Formula; Space group; Case; Method; Remark; Result; measured
Fe11Si; Cmmm; spin polarization neglected; OFR2; -; "N(E) within ~0.4 eV of EF 1.569 states/eV per atom; E − EFM (reference started ferromagnetic) 271.9 meV per Fe atom"; -
Mg2In2O5; P63/mmc; -; SCAN; -; median optical transition energy 8.535 eV; -
BaCrS2; P4/nmm; -1.5% biaxial strain in the (001) plane; r²SCAN+SOC; -; "N(E) within ~0.2 eV of EF 0.116 states/eV per atom; largest atomic spin magnetic moment 3.609 μ_B; largest magnitude of the atomic orbital moment μL 0.018 μ_B"; -
K2InH5; P4/mmm; -; LDA; -; calculated E_gap 0.7 eV; -
scheelite-type lutetium vanadate; I41/a; +2.4% strain along [100], no Poisson relaxation; r2SCAN; doubtful; mh* (harmonic average over directions) 2.183 mₑ; -
CaOF; C2/m; -; SevenNet-0 (machine-learned potential); -; wavenumber of the lowest-lying optical phonon at the Brillouin zone centre (negative if imaginary) 130.3 cm⁻¹; -
Ba3Sr3Zn2CdGa3; Imm2; -; PBEsol; -; ΔEf -0.3 eV atom⁻¹; -
Sr2CdPBi; P4/mmm; -; PET-MAD-S 1.6 (machine-learned potential); -; wavenumber of the lowest-lying optical phonon at the Brillouin zone centre (negative if imaginary) -51.46 cm⁻¹; -
FeInO4; P21/c; lattice parameters set to RuInO4 values; vdW-DF-cx; -; magnetic moment per atom 0.5 μB/atom; -
PtCd4; Ccce; -; WC; -; N(E) within ~0.2 eV of EF 0.406 states/eV per atom; -
Zr3PtNiMnAl3; P-6; -; MACE-MPA-0 (machine-learned potential); -; bulk modulus B0 131 GPa; -
TiSeS4; P2/m; -1.2% biaxial strain in the (100) plane; rev-vdW-DF2; -; "median optical transition energy 2.011 eV; E(ε) − E(0) 3.128 meV atom⁻¹; half-trace of the in-plane stress tensor (compression negative) -1.966 GPa"; -
ReNi5Al; P4/mmm; -; PBEsol; -; "N(E) within ~0.4 eV of EF 0.888 states/eV per atom; shear modulus (VRH average) 64.04 GPa; aggregate Young's modulus Y (VRH) 171.8 GPa; elastic modulus C11 255.2 GPa; elastic modulus C12 190.1 GPa; elastic modulus C13 140.6 GPa"; -
SrGaSiH; P3m1; -; PET-MAD-S 1.6+D3(BJ) (machine-learned potential); -; volume per atom 18 A^3/atom; volume = 19.00 Å³/atom (diffraction)
Mg2AgAlS4; Aem2; -; r2SCAN; -; volume per atom 22 A^3/atom; -
KF2H; R-3m; -; HSE06@PBE; -; calculated E_gap 8.8 eV; -
Y3Rh2LiIn3; P-62m; -; PBEsol+DMFT; -; "largest long-lived d-shell local moment in the paramagnetic state 0.040 μ_B; largest instantaneous d-electron local moment 1.176 μ_B; quasiparticle mass renormalisation 1.024"; -
Y4PdAu2Zn; R-3m; +2% strain along [11-20], no Poisson relaxation; HISS; -; calculated E_gap 0.0 eV; -
BaGeTeO6; P-6c2; -; SevenNet-l3i5 (machine-learned potential); -; "elastic modulus C44 29.61 GPa; Hill-averaged Poisson ratio 0.299; polycrystalline longitudinal elastic wave velocity vl 5.265 km s⁻¹; vt (polycrystal) 2.818 km s⁻¹; ΘD (elastic) 378.0 K"; -
Sc2V2AsP3O16; Cm; spins ferromagnetic; r2SCAN; -; calculated E_gap 1.0 eV; -
TiRhCoZn; F-43m; -; PBEsol; without LO-TO splitting; top zone-centre optical mode 250 cm⁻¹; -
C7H5Br2NO2; P-1; -2% uniaxial strain parallel to [001]; OFR2; -; calculated E_gap 2.7 eV; -
Ti2W7; P-3m1; -; PET-OMat-S (machine-learned potential); without LO-TO splitting; top zone-centre optical mode 278 cm⁻¹; -
LiLaTi2O6; R3; -; HSE06; -; electron effective mass m* 1.20 mₑ; -